Calculations on C40 VSi2 (space group P6222) (+2% (11-20) biaxial strain, out-of-plane dimension fixed) with DFT-LDA yield a DOS near E_F (about ±0.2 eV) of 0.614 states/eV per atom, a strain energy of 15.09 meV/atom and a mean in-plane stress σ_∥ (positive = tensile) of 9.389 GPa.

Calculations on CuPtW (space group P-6m2) (fixed NbPtCu cell) with DFT (PBEsol) yield a DOS near E_F (about ±0.2 eV) of 0.417 states/eV per atom, a mean magnitude of the group velocity on the Fermi surface of 5.589 10⁵ m/s, an unscreened plasma energy averaged over polarisation directions of 5.362 eV, a ħω_p,ab of 4.156 eV, an intraband plasma energy for polarisation parallel to the c axis of 7.192 eV and a direction-averaged resistivity scaling figure of merit (ρ_0λ) of 11.24 10⁻¹⁶ Ω m².

With DFT (PBEsol), we obtain for NiCoP (space group P-62m) (fixed RhNiP cell) a DOS near E_F (about ±0.2 eV) of 0.751 states/eV per atom, a spin polarization near the Fermi level of -19.44 % and a highest spin moment of any atom of 0.108 μ_B.

With MS2, we obtain for Ag3Sc2 (space group I4/mmm) (at 7.5 GPa) a DOS near E_F (about ±0.2 eV) of 0.583 states/eV per atom.

With HSE06+D3(BJ), we obtain for HfTiSe2Te2 (space group P3m1) a DOS near E_F (about ±0.2 eV) of 0.207 states/eV per atom, a G_Hill of 30.46 GPa, a modulus of elasticity (Hill average) of 72.54 GPa, a single-crystal elastic constant C11 of 98.91 GPa, a single-crystal elastic constant C12 of 16.04 GPa and a single-crystal elastic constant C13 of 15.97 GPa.

Calculations on BiTi2 (space group I4/mmm) with TPSS yield a DOS near E_F (about ±0.2 eV) of 1.198 states/eV per atom.

With r2SCAN meta-GGA, we obtain for IrNbP (space group P-62m) (fixed ZrIrP cell) a DOS near E_F (about ±0.2 eV) of 0.611 states/eV per atom.

With r2SCAN meta-GGA, we obtain for Tl2Al2TeSe3 (space group P3m1) a DOS near E_F (about ±0.2 eV) of 0.069 states/eV per atom.

With r2SCAN meta-GGA, we obtain for CoRh2Pt (space group I-4m2) a DOS near E_F (about ±0.2 eV) of 1.039 states/eV per atom, a mean magnitude of the group velocity on the Fermi surface of 3.270 10⁵ m/s, a spin polarization near the Fermi level of -2.64 % and a highest spin moment of any atom of 2.236 μ_B.

Calculations on Ag2LaGeSi (space group I4mm) with HSE06 hybrid DFT yield a DOS near E_F (about ±0.2 eV) of 0.200 states/eV per atom.

Calculations on YRuIr (space group Imma) (+3% biaxial strain in the (001) plane) with r²SCAN+SOC yield a DOS near E_F (about ±0.2 eV) of 0.992 states/eV per atom, a strain energy of 20.06 meV/atom and a mean in-plane stress σ_∥ (positive = tensile) of 5.849 GPa.

Calculations on CdPtMg2Sr (space group I4mm) (fixed SrMg2PtIn cell) with WC yield a DOS near E_F (about ±0.2 eV) of 0.509 states/eV per atom.

With HSE06 hybrid DFT, we obtain for Sn3S4Te2 (space group P3m1) a DOS near E_F (about ±0.2 eV) of 0.175 states/eV per atom.

With r²SCAN+SOC, we obtain for Ru3Rh (space group P63/mmc) a DOS near E_F (about ±0.2 eV) of 0.854 states/eV per atom.

Calculations on Ge2S3Te (space group P3m1) (fixed Hf2S3Te cell) with r²SCAN+rVV10 yield a DOS near E_F (about ±0.2 eV) of 0.311 states/eV per atom.

With TM, we obtain for GaRu2Nb (space group Fm-3m) (fixed VRu2Ga cell) a DOS near E_F (about ±0.2 eV) of 0.068 states/eV per atom.

Calculations on Y2Zn3Al (space group Cm) with r²SCAN+SOC yield a DOS near E_F (about ±0.2 eV) of 0.482 states/eV per atom.

With HSE06 hybrid DFT, we obtain for Cu3Pt (space group P63/mmc) a DOS near E_F (about ±0.2 eV) of 0.198 states/eV per atom.

With DFT (PBEsol), we obtain for Al2CaGe2 (space group P-3m1) a DOS near E_F (about ±0.2 eV) of 0.122 states/eV per atom.

With AM05, we obtain for Cu3Ir2Pt (space group P-6m2) a DOS near E_F (about ±0.2 eV) of 1.121 states/eV per atom.

Calculations on CdIrCa2C (space group P4/mmm) with DFT-LDA yield a DOS near E_F (about ±0.2 eV) of 0.444 states/eV per atom.

Calculations on osbornite (TiN) (+2.4% (111) biaxial strain, out-of-plane dimension fixed) with WC yield a DOS near E_F (about ±0.2 eV) of 0.447 states/eV per atom and a mean magnitude of the group velocity on the Fermi surface of 6.682 10⁵ m/s.

With r²SCAN+SOC, we obtain for Ga2NSb (space group Pmc21) (-1.2% uniaxial strain along [100]) a DOS near E_F (about ±0.2 eV) of 0.178 states/eV per atom.

Calculations on Cu2AuNi (space group R3m) with HISS yield a DOS near E_F (about ±0.2 eV) of 0.275 states/eV per atom, a spin polarization near the Fermi level of -21.96 % and a highest spin moment of any atom of 1.264 μ_B.

With DFT (PBEsol), we obtain for Pt (space group Fm-3m) (+1% (110) biaxial strain, out-of-plane dimension fixed) a DOS near E_F (about ±0.2 eV) of 1.820 states/eV per atom, a mean magnitude of the group velocity on the Fermi surface of 4.252 10⁵ m/s, an unscreened plasma energy averaged over polarisation directions of 8.688 eV, a direction-averaged resistivity scaling figure of merit (ρ_0λ) of 3.492 10⁻¹⁶ Ω m², a strain energy of 5.835 meV/atom and a mean in-plane stress σ_∥ (positive = tensile) of 5.880 GPa. In experiments on unstrained Pt (Fm-3m), the plasma energy is 5.15 eV (Drude fit by eye to infrared optical constants).

With r²SCAN+rVV10, we obtain for TiSe (space group P-6m2) (fixed TiS cell) a DOS near E_F (about ±0.2 eV) of 0.159 states/eV per atom and a mean magnitude of the group velocity on the Fermi surface of 2.561 10⁵ m/s.

With r2SCAN meta-GGA, we obtain for Pt5W (space group P-62m) (uniaxial [1-100] strain of +3%) a DOS near E_F (about ±0.2 eV) of 1.016 states/eV per atom, a strain energy of 9.719 meV/atom and an applied uniaxial stress (σ > 0 for tension) of 6.296 GPa.

Calculations on GaW2C (space group R3m) (+2.4% (0001) biaxial strain, out-of-plane dimension fixed) with optB86b-vdW yield a DOS near E_F (about ±0.2 eV) of 0.644 states/eV per atom and a mean magnitude of the group velocity on the Fermi surface of 4.700 10⁵ m/s.

Calculations on Sb2Al2N3P (space group P3m1) with rMS-RPBEl yield a DOS near E_F (about ±0.2 eV) of 0.343 states/eV per atom.

Calculations on NiWHf2 (space group P4/mmm) with HSEsol yield a DOS near E_F (about ±0.2 eV) of 0.616 states/eV per atom and a mean magnitude of the group velocity on the Fermi surface of 5.305 10⁵ m/s.

Calculations on MgHfPd2 (space group Fm-3m) with WC yield a DOS near E_F (about ±0.2 eV) of 0.587 states/eV per atom and a mean magnitude of the group velocity on the Fermi surface of 5.948 10⁵ m/s.

Calculations on ZnPtTi (space group Cmcm) (fixed HfPtZn cell) with DFT (PBEsol) yield a DOS near E_F (about ±0.2 eV) of 0.660 states/eV per atom, an unscreened plasma energy averaged over polarisation directions of 3.364 eV and a direction-averaged resistivity scaling figure of merit (ρ_0λ) of 15.19 10⁻¹⁶ Ω m².